First-principles data

Within r2SCAN, C16 FeZr<sub>2</sub> is found to have a largest atomic moment of 2.26 μB, a magnetisation of 0.32 T, a size of the spin polarisation at Fermi level of 29 % and a lead of parallel spins over the best other order of 21.3 meV per magnetic atom. Within r2SCAN, ZnCdSeS (R3m) is found to have a density of 5.01 g/cm³, an energy above competing phases of 86 meV/atom and a cohesive energy of 2.79 eV/atom. Within r2SCAN, ZnNiGd (P-62m) is found to have a bulk modulus of 91 GPa. Within r2SCAN, the (121) olivine-type SnMg<sub>2</sub>Se<sub>4</sub> surface is found to have a surface energy of 0.40 J/m2. Within RPBE, the (001) TaSiAs surface (P4/nmm) (slab: large) is found to have an adsorption energy of F by RPBE of 0.10 eV. Within r2SCAN, CdW<sub>5</sub>B<sub>18</sub> (P3m1) is found to have a bulk modulus of 230 GPa. V<sub>5</sub>TlSe<sub>8</sub> (Cm) was studied in r2SCAN+rVV10 (remark: the magnetic order is undecided), where its magnetic moment equals 0.14 μB/atom. WNb<sub>7</sub>Li<sub>24</sub>O<sub>32</sub> (Cm) was studied in r2SCAN (remark: the magnetic order is undecided), where its magnetic moment equals 0.02 μB/atom. Within r2SCAN, Ti<sub>5</sub>C<sub>3</sub>As<sub>2</sub> (R-3m) is found to have a theoretical band gap of 0.00 eV. Cd2P2O7 (C2/m) was studied in HSE06, where its theoretical least direct gap equals 5.55 eV. ZnLi<sub>2</sub>Ge<sub>3</sub> (P3m1) was studied in r2SCAN, where its density equals 4.84 g/cm³, its energy above competing phases equals 38 meV/atom, its cohesive energy equals 2.93 eV/atom and its states at Fermi level equals 0.16 per eV per atom. InScS<sub>3</sub> (Cmc2<sub>1</sub>) was studied in HSE06+D3, where its theoretical least direct gap equals 2.75 eV, its density equals 3.80 g/cm³ and its energy above competing phases equals 50 meV/atom. Within r2SCAN, Ti<sub>3</sub>MgLa<sub>2</sub>Ba<sub>2</sub>O<sub>12</sub> (R-3m) is found to have a density of 6.09 g/cm³, an energy above competing phases of 23 meV/atom and a cohesive energy of 6.55 eV/atom. Within r2SCAN, Al<sub>13</sub>Ni<sub>3</sub> (R3c) is found to have a spin polarisation of the current, negative for the minority spin of 0.00 %, a lowest plasma frequency of any direction of 3.21 eV, a highest plasma frequency of any direction of 3.34 eV, a resistivity times mean free path of 20.9 10⁻¹⁶ Ω m², a resistivity times mean free path, along the best axis of 20.5 10⁻¹⁶ Ω m² and a resistivity times mean free path, along the worst axis of 21.1 10⁻¹⁶ Ω m². Cs3BAs2 (C2/c) was studied in r2SCAN, where its shear modulus equals 6 GPa and its Young's modulus equals 17 GPa. Within PBEsol, the (331) InAu<sub>2</sub>Yb surface (Fm-3m) is found to have a work function of 3.97 eV. Al<sub>3</sub>RuZr<sub>2</sub> (P6<sub>3</sub>/mmc) was studied in r2SCAN, where its formation energy equals -0.69 eV/atom. Within HSE06+D3, Pd<sub>7</sub>CdSe<sub>16</sub>O<sub>40</sub> (P-1) is found to have a magnetic moment of 0.00 μB/atom. Within r2SCAN, Ta<sub>3</sub>C<sub>2</sub> (P-3m1) is found to have a formation energy of -0.69 eV/atom. The point defect Co<sub>i</sub> in GaMo<sub>2</sub>C MAX phase (P6<sub>3</sub>/mmc) was studied in r2SCAN, where its binding energy of one added Co atom equals -1.11 eV, its volume that one added Co atom takes up equals 7.0 Å³ and its change of the cell's net moment with one Co atom added equals 0.00 μB. The (31-3) surface of CuZn2GaS4 (Cm) was studied in r2SCAN, where its surface energy equals 0.54 J/m2. the (10-10) Zn<sub>3</sub>Pt<sub>2</sub>Y surface (P6/mmm) was studied in r2SCAN, where its surface energy equals 1.41 J/m2. Within RPBE, the (102) orthorhombic MoGe<sub>2</sub> surface is found to have an adsorption energy of whole N2 in RPBE of -0.17 eV. scheelite WSrO<sub>4</sub> was studied in r2SCAN, where its bulk modulus equals 73 GPa. Experiment gives it a bulk modulus of 63 GPa (scheelite, powder, ADXRD in diamond-anvil cell).